crystal	symmetry	system	method	cell volume per atom [A^3/atom]	experimental value
SrSbSe3	R-3	-	PBE+D3(BJ)	31.6	-
orthorhombic Cd₂Sn₂Se₃Te	No. 47	under biaxial strain of +2.25% in the (001) plane	PET-OMAD-S (machine-learned potential)	26.0	-
cubic LiPdZn₂ intermetallic	No. 225	pressurized to 5 GPa	r2SCAN	13.1	-
cubic CaCu₃V₄O₁₂ (calcium copper vanadium oxide)	No. 204	-	PET-OMat-S (machine-learned potential)	10.1	volume = 9.66 Å³/atom (diffraction)
tetragonal NbTa₃Si₄C₈	No. 119	-	PBEsol	12.2	-
rhombohedral MoSiC₂	No. 160	-	PBE	11.7	-
B3 AlP	-	-	PBEsol	20.5	-
GeBiGaTe4	I-4m2	-	PBE	31.1	-